rock-salt lanthanum monoselenide in No. 225, based on the r²SCAN-rVV10 crystal structure by RPA → formation energy -2.11 eV/atom [experiment: formation enthalpy = -398.5 kJ/mol (298.15 K, derived from measured atomisation enthalpy, Knudsen effusion mass spectrometry)]
BaMnO3 (barium manganite) in No. 186 by DFT (PBEsol) (remark: in its own antiferromagnetic order) → magnetic moment 0.00 μ_B/atom
eta-Ti4Ni2O by optB88-vdW → Ti spin magnetic moment ms 0.11 μ_B, Ni spin magnetic moment ms 0.08 μ_B
rock-salt LiBr in Fm-3m, on the r2SCAN structure by G₀W₀@r2SCAN, plus r2SCAN's shift by spin-orbit coupling → theoretical minimum direct energy gap 7.59 eV [experiment: band gap = 7.95 eV (NaCl structure)]
matlockite-type lanthanum oxychloride, at the r2SCAN geometry by PBE0 → theoretical minimum direct energy gap 6.44 eV
brannerite-type magnesium metavanadate in No. 12 by RPBE (remark: it relaxed far from the starting structure) → a-axis length 10.421 Å, unit cell dimension b 3.158 Å, unit cell dimension c 9.754 Å, angle β between lattice vectors a and c 108.83 degrees [experiment: a = 9.28, b = 3.501, c = 6.731 Å (powder, X-ray diffraction, on the paper's own axes)]
CdI2-type cobalt(II) bromide by DFT (PBEsol) (remark: in its own antiferromagnetic order) → magnetic moment 0.00 μ_B/atom
huntite-type gadolinium iron borate by DFT (PBEsol) → theoretical minimum direct energy gap 0.97 eV
rock-salt barium telluride by r2SCAN+rVV10 → theoretical Eg 1.91 eV
ErPdBi in No. 216 by OFR2 → shear modulus (isotropic average) 43.4 GPa, E_iso 113 GPa, orientation-averaged Poisson's ratio 0.300, C11 147 GPa, C12 67.0 GPa, C13 67.0 GPa [experiment: Young's modulus = 110 GPa (half-Heusler, polycrystal, PEM)]
CaB6 (calcium hexaboride) in No. 221 by optB88-vdW → C33 437 GPa, C44 40.8 GPa, C66 40.8 GPa
Cs4Ge(P2Se6)2 in No. 29 by r2SCAN+D4 → a-axis length 14.463 Å, unit cell dimension b 7.648 Å, unit cell dimension c 24.776 Å [experiment: a = 14.327, b = 7.62, c = 24.63 Å (293 K, diffraction, on the paper's own axes)]